First-principles data

Fe(CN)2 (space group P-31m) / LDA / volume: 12 A^3/atom
CsNbMo2S6 (space group Pmm2, no. 25) / r2SCAN+rVV10 / volume: 24 A^3/atom
Tm2MgPt2 (space group P4/mbm, no. 127) / PBE / volume: 22 A^3/atom
AgBiSn2Se4 (space group R-3m, no. 166) / r2SCAN+rVV10 / volume: 26 A^3/atom
Sr2CoGaO5 (space group Cc, no. 9) / r2SCAN+U / volume: 13 A^3/atom
NaTlPdF6 (space group R3, no. 146) / r2SCAN / volume: 16 A^3/atom
YUO4 (space group I4_1/amd, no. 141) / r2SCAN+U / volume: 13 A^3/atom
PaCo2Si2 (space group P4/nmm, no. 129) / r2SCAN / volume: 14 A^3/atom
Heusler Pd2HfIn / r2SCAN / volume: 18 A^3/atom
K2Ag4Cr3O12 (space group Cmcm, no. 63) / r2SCAN+U / volume: 15 A^3/atom
MnFe2O4 (space group Cmcm) / r2SCAN+U+rVV10 / volume: 10 A^3/atom [experiment: MnFe2O4 (Fd-3m): volume 10.96 Å³/atom (diffraction)]
RhIrO4 (space group P2_1/c, no. 14) / r2SCAN / volume: 10 A^3/atom
Rb2LiMoCl6 (space group R3, no. 146) / r2SCAN+U+rVV10 / volume: 26 A^3/atom
K2MgCrCl6 (space group I4/mmm, no. 139) / r2SCAN+U+rVV10 / volume: 24 A^3/atom
Ra2SnBr3Cl3 (space group P31m, no. 157) / HSEsol / volume: 31 A^3/atom
CaNi2Ge2 (space group I4/mmm, no. 139) / PBEsol / volume: 16 A^3/atom